At the CHGNet 0.3.0 (machine-learned potential) level, trigonal In4N2PSb (P3m1, no. 156) ((0001) biaxial strain, ε = -3%) (remark: doubtful: it relaxed to a cell whose proportions differ from the given one's by over 8%) shows a lowest optical phonon frequency at Γ (imaginary shown as negative) of 14.68 cm-1.

At the vdW-DF-cx level, tetragonal KNaSe (P4/nmm, no. 129) shows a ΔEf of -1.03 eV/atom.

According to LDA, tetragonal IrLaMgGe2 (I-4m2, no. 119) has a volume per atom of 18.7 A^3/atom.

According to PBEsol, hexagonal MnSe2 (P6_3/mmc, no. 194) (remark: not the ground state) has a near-EF spin polarization of 6.72 % and a max. atomic spin moment ms of 3.435 μB. In experiments on MnSe2 (pyrite, Pa-3), the ordered moment is 5 μB (for Mn).

At the Stillinger-Weber (force field) level, sphalerite ZnSe (uniaxial [001] strain of +1.5%) shows a volume per atom of 22.9 A^3/atom. When unstrained ZnSe (F-43m) is measured, the volume is 22.76 Å³/atom (diffraction).

According to TM, NbMoW10 (P-1) has an electronic density of states near the Fermi level (within about 0.4 eV) of 0.434 states/eV per atom.

According to PBEsol+D3(BJ), monoclinic RbH2PO3S (Cm, no. 8) has a calculated minimum direct energy gap of 4.495 eV.

According to LDA, orthorhombic InY2SbO7 (Ama2, no. 40) (in the unit cell of Y2InBiO7) has a calculated bandgap energy of 2.45 eV. When unstrained InY2SbO7 (pyrochlore, Fd-3m) is measured, the optical gap is 2.62 eV.

At the HSE06 level, orthorhombic TiHf2N3 (Immm, no. 71) (remark: without LO-TO splitting) shows an ω_max(Γ) of 595 cm-1.

At the sX-LDA level, orthorhombic GaLiSi2O6 (C222, no. 21) (in the unit cell of LiAlSi2O6) shows a calculated minimum direct energy gap of 6.417 eV.

At the PBEsol level, rhombohedral Mg2Cd3S3Se2 (R3m, no. 160) shows an ε(0) of 8.7.

At the BLYP level, hR24-WB3 (R-3m) shows a ΔEf of -0.26 eV/atom.

At the rVV10 level, MgGeO3 (P21/m) (+1.2% biaxial strain in the (001) plane) shows an E(ε) − E(0) of 2.571 meV/atom and a mean in-plane stress σ∥ (positive = tensile) of 2.760 GPa.

According to PET-OMAD-S (machine-learned potential), Cs2KInBr3Cl (Pm) has a ΔEf of -1.59 eV/atom.

According to SCAN+rVV10, hexagonal ScMg3 (P6_3/mmc, no. 194) has an electronic density of states near the Fermi level (within about 0.2 eV) of 0.895 states/eV per atom.

At the PBEsol level, HfTi3Si2C6 (P3m1) (-1.5% biaxial strain in the (0001) plane) (remark: doubtful) shows a mean clamped-ion dielectric constant of 18.06 and a mean long-wavelength refractive index of 4.250.

At the r²SCAN level, orthorhombic Cd2Be2SeTe3 (Fmm2, no. 42) (remark: without LO-TO splitting) shows an ω_max(Γ) of 455 cm-1.

At the rVV10 level, rhombohedral As4Se2S (R-3m, no. 166) (at 1.5 gigapascals) shows a lowest optical phonon frequency at Γ (imaginary shown as negative) of 32.43 cm-1.

At the r²SCAN level, rhombohedral ZrHfSbP (R3m, no. 160) shows a calculated bandgap energy of 0.00 eV.

At the r2SCAN+D3(BJ) level, TlNbO4 (P2/c) shows an average electron effective mass of 0.88 m0.

According to rev-vdW-DF2, orthorhombic Ir2TiSc (Cmmm, no. 65) has an electronic density of states near the Fermi level (within about 0.2 eV) of 0.613 states/eV per atom and an average Fermi velocity of 4.529 10⁵ m/s.

According to HSE12, hexagonal PdRh (P-6m2, no. 187) (in the unit cell of PtPd) has a calculated bandgap energy of 0.00 eV.

According to HSE06, tetragonal ZnPtV4 (P4/mmm, no. 123) has a calculated bandgap energy of 0.00 eV.

According to HSE06, rhombohedral Cd4SSe3 (R-3m, no. 166) (remark: doubtful) has a calculated minimum direct energy gap of 0.569 eV.